Calculated properties

crystal	symmetry	system	method	result	measured
NaCl-type AmP	-	-	r²SCAN	volume per atom 23.7 Å³/atom	volume 23.29 Å³/atom (diffraction)
Nb<sub>2</sub>Mo<sub>2</sub>AlC<sub>3</sub>	P6<sub>3</sub>/mmc, no. 194	-	HSEsol	near-Fermi-level density of states (DOS, window half-width ≈ 0.4 eV) 0.355 states/eV per atom	-
BaAg<sub>4</sub>As<sub>2</sub>(001) surface	P4<sub>2</sub>/mnm, no. 136	10.7 Å film	r²SCAN	near-Fermi-level density of states (DOS, window half-width ≈ 0.2 eV) 0.192 states/eV per atom	-
Pt4PdCu4	I4/mmm	-	EAM (force field)	G<sub>VRH</sub> 56.54 GPa; Hill Young's modulus E<sub>H</sub> 155.0 GPa; elastic tensor component C<sub>11</sub> 292.1 GPa; elastic tensor component C<sub>12</sub> 118.8 GPa; elastic tensor component C<sub>13</sub> 179.6 GPa; elastic tensor component C<sub>33</sub> 265.2 GPa	-
Ca<sub>2</sub>Ir<sub>5</sub>B<sub>4</sub>	Fmmm, no. 69	Au<sub>Ir</sub> defect (site 3 of 3), 1 in 15	GGA-PBEsol	ΔE<sub>sub</sub> 1.50 eV	-
Zr<sub>2</sub>Ir<sub>2</sub>Cu<sub>2</sub>AlGa	P-4m2, no. 115	-	r²SCAN	near-Fermi-level density of states (DOS, window half-width ≈ 0.4 eV) 0.586 states/eV per atom; excess enthalpy over a mechanical mixture of F-43m ZrIrCuAl and F-43m ZrIrCuGa -1.281 meV/atom	-
MgZr<sub>4</sub>Cu	P4/mmm, no. 123	-	HSEsol	near-Fermi-level density of states (DOS, window half-width ≈ 0.4 eV) 0.634 states/eV per atom	-
ordered ZnCl<sub>1.5</sub>Br<sub>0.5</sub>	Pmm2, no. 25	Se<sub>Cl</sub> defect (site 3 of 3), 1 in 12	LDA (VWN)	total magnetic moment per cell 1 Bohr magnetons; maximum site-projected spin moment 0.466 Bohr magnetons	-